First-principles data

Within optB88-vdW, rhombohedral MoN<sub>2</sub>Zr in #166 is found to have an average DOS within approximately ±0.2 eV of the Fermi level of 0.564 states/eV per atom and a Fermi-surface average of v<sub>F</sub> of 4.539 10⁵ m/s.

Within PBEsol, K3Na3Cu6As4 in Cm (-2.25% biaxial strain in the (001) plane, other dimensions held) (remark: doubtful) is found to have an electron effective mass of 0.28 m₀.

orthorhombic I<sub>2</sub>K<sub>2</sub>P<sub>2</sub>Zn<sub>3</sub> in #46 was studied in PBE0@PBE, where its computed bandgap energy equals 3.78 eV.

orthorhombic As<sub>2</sub>O<sub>5</sub>Si in #36 was studied in HSE06@PBE, where its computed direct band gap equals 4.308 eV.

Within LDA, orthorhombic ordered PdGe<sub>0.5</sub>Si<sub>0.5</sub> in #31 (under biaxial strain of +1.5% in the (001) plane) is found to have an average DOS within approximately ±0.2 eV of the Fermi level of 0.229 states/eV per atom, an E<sub>strain</sub> of 4.516 meV atom⁻¹ and an average in-plane stress (σ<sub>xx</sub> + σ<sub>yy</sub>)/2 (tensile > 0) of 3.139 GPa.

tetragonal AgAl<sub>2</sub>Cu in #99 (+3% strain along the [100] axis, no transverse cell relaxation) was studied in EAM (force field), where its E<sub>strain</sub> equals 6.388 meV atom⁻¹ and its σ<sub>uniaxial</sub> (tensile > 0) equals 4.017 GPa.

Within PBEsol, sphalerite TeZn ((110)-plane biaxial strain: +1.5%, cell clamped out of plane) is found to have an E<sub>strain</sub> of 4.532 meV atom⁻¹ and an average in-plane stress (σ<sub>xx</sub> + σ<sub>yy</sub>)/2 (tensile > 0) of 1.677 GPa.

monoclinic Ge<sub>4</sub>S<sub>2</sub>SeTe in #8 was studied in PBEsol, where its distance from germanium to the closest atom in its first coordination shell equals 2.457 Å and its distance from germanium to the furthest atom in its first coordination sphere equals 3.056 Å.

Ti2CaBaO6 in No. 121 was studied in rigid-ion Morse (force field) (remark: doubtful), where its volume equals 12.2 Å3/atom.

Within PBEsol, monoclinic CuNiS<sub>2</sub>Se<sub>2</sub> in #10 (+2.25% shear deformation between [010] and [100]) is found to have an average DOS within approximately ±0.2 eV of the Fermi level of 0.547 states/eV per atom, an E<sub>strain</sub> of 0.437 meV atom⁻¹ and a tangential stress of 0.343 GPa.

orthorhombic N<sub>3</sub>Nb<sub>2</sub>Ta in #38 was studied in PBEsol (remark: doubtful: it includes the strain energy of another functional's geometry), where its formation energy from the elements equals -1.60 eV per atom.

Within PBEsol, trigonal AlCu<sub>2</sub>GaO<sub>4</sub> in #149 is found to have an electron effective mass of 0.55 m₀.

Within WC, zinc-blende InP in F-43m is found to have a computed bandgap energy of 0.45 eV. Experiment gives it a band gap of 1.3 eV (p-type).

Within optB88-vdW, WIrO4 in Cmmm (-2.4% uniaxial strain along [010], other dimensions held) is found to have an average DOS within approximately ±0.2 eV of the Fermi level of 0.290 states/eV per atom, an E<sub>strain</sub> of 11.36 meV atom⁻¹ and a σ<sub>uniaxial</sub> (tensile > 0) of -13.30 GPa.

Within PBEsol, EuZnAlP2 in Cm is found to have a maximum site-projected spin moment of 6.709 Bohr magnetons.

A 2D sheet of MoTe<sub>2</sub> was studied in PET-MAD-S 1.6 (machine-learned potential), where its mean 2D Young's modulus equals 86.03 N/m.

hexagonal Co<sub>2</sub>MoRu<sub>4</sub>W in #187 was studied in revPBE, where its average DOS within approximately ±0.2 eV of the Fermi level equals 1.120 states/eV per atom, its spin polarization around the Fermi energy equals -0.27 % and its maximum site-projected spin moment equals 1.398 Bohr magnetons.

Within PBE, orthorhombic O<sub>6</sub>Pb<sub>2</sub>ScTa in #38 is found to have a distance from lead to the furthest atom in its first coordination sphere of 2.476 Å.

Within HSE06, GeSiO4 in P21 (-3.6% biaxial strain in the (100) plane) is found to have a computed direct band gap of 5.778 eV.

Hg2Pb in Fd-3m was studied in PBE+rVV10L (remark: doubtful: the k-mesh, or the interpolation on it, may be too coarse), where its average DOS within approximately ±0.2 eV of the Fermi level equals 0.569 states/eV per atom.

Within LAK, cubic Ba<sub>2</sub>O<sub>6</sub>PbZr in #225 (remark: doubtful: it includes the strain energy of another functional's geometry) is found to have a formation energy from the elements of -2.83 eV per atom.

Within PBE, hexagonal SiW in #187 is found to have an average DOS within approximately ±0.2 eV of the Fermi level of 0.333 states/eV per atom and a Fermi-surface average of v<sub>F</sub> of 4.873 10⁵ m/s.

Within r²SCAN, cubic AlFe in #221 (+2% uniaxial strain parallel to [001]) is found to have a net spin moment of 0.41 Bohr magnetons per atom.

Within PBEsol, monoclinic Al<sub>6</sub>CoCu<sub>4</sub>Ru in #10 (at a pressure of 1.5 GPa) is found to have a unit cell dimension a of 4.877 Å, a lattice parameter b of 4.688 Å, a c of 7.029 Å, a crystal density of 5.956 g/cm³, a ⟨d<sub>NN</sub>⟩ of 2.467 Å and a distance from aluminum to the closest atom in its first coordination shell of 2.361 Å.

Within SevenNet-l3i5 (machine-learned potential), In3AlN3As in P3m1 (remark: doubtful: it relaxed to a cell whose proportions differ from the given one's by over 8%) is found to have a volume of 16.7 Å3/atom.

trigonal ordered AlP<sub>0.5</sub>As<sub>0.5</sub> in #156 was studied in PBEsol, where its Debye temperature (elastic) equals 434.7 K.

Within PET-OMAD-S (machine-learned potential), rhombohedral ordered In<sub>0.5</sub>Al<sub>0.5</sub>Bi in #166 is found to have a formation energy from the elements of 0.11 eV per atom.

Within PBE, RbBaI3 in Pnma is found to have a volume of 49.7 Å3/atom.

o-HfO<sub>2</sub> in #29 was studied in PBE, where its volume equals 11.1 Å3/atom. As measured, HfO2 (P21/c) has a volume of 11.53 Å³/atom (diffraction).

rhombohedral AlInO<sub>3</sub> in #160 (fixed GaAlO<sub>3</sub> cell) was studied in HSE06, where its computed direct band gap equals 5.307 eV.

orthorhombic Nb<sub>2</sub>Ni<sub>2</sub>O<sub>9</sub>Sc in #36 was studied in r²SCAN, where its maximum site-projected spin moment equals 1.350 Bohr magnetons.

Within HSE06, LiCoO2 (lithium cobalt dioxide) in No. 123 is found to have a maximum site-projected spin moment of 3.169 Bohr magnetons.